Calculated properties

With GGA-PBE, we obtain for WSO$_{6}$ (P4/mmm, no. 123) a density of states at the Fermi level of 0.633 states/eV per atom, a G$_{H}$ of 119.0 GPa, a Young's modulus (Voigt–Reuss–Hill average) of 286.0 GPa, an elastic stiffness coefficient c$_{11}$ of 466.9 GPa, an elastic stiffness coefficient c$_{12}$ of 24.82 GPa and an elastic stiffness coefficient c$_{13}$ of 6.29 GPa.
Calculations on V$_{3}$O$_{2}$F$_{4}$ (Pmn2$_{1}$, no. 31) with PET-OMat-S (machine-learned potential) yield a G$_{H}$ of 47.04 GPa, a Young's modulus (Voigt–Reuss–Hill average) of 124.7 GPa, a Poisson's ratio (Hill) of 0.325, a polycrystalline longitudinal sound velocity of 6.761 km/s, a speed of sound (shear waves, polycrystal) of 3.441 km/s and a Debye temperature (elastic) of 499.9 K.
With MACE-MPA-0 (machine-learned potential), we obtain for PbTiO3 (Amm2) an average volume per atom of 13.1 Å^3/atom. Experimentally, PbTiO3 (P4mm) has a volume of 12.68 Å³/atom (298 K, diffraction).
Calculations on Cr$_{2}$Te$_{3}$ (R-3, no. 148) (+3.6% uniaxial strain along [0001], other dimensions held) with DFT-LDA (remark: doubtful) yield a DOS within ~0.2 eV of E$_{F}$ of 0.403 states/eV per atom and a spin polarization around the Fermi energy of 20.84 %.
Calculations on HgLiC$_{12}$ (P6/mmm, no. 191) with PET-MAD-S 1.6 (machine-learned potential) yield an average volume per atom of 12.3 Å^3/atom.
Calculations on Zn6SeSTe4 (P3) with GGA-PBE yield a calculated smallest valence-to-conduction band gap at the same k-point of 0.784 eV.
Calculations on CdZnSeTe (R3m) with Stillinger-Weber (force field) (remark: without LO-TO splitting) yield a top zone-centre optical mode of 301 cm-1.
Calculations on AlInSb$_{2}$ (P-4m2, no. 115) (+1.6% uniaxial strain along [001]) with PET-MAD-S 1.6+D3(BJ) (machine-learned potential) yield an average volume per atom of 31.7 Å^3/atom.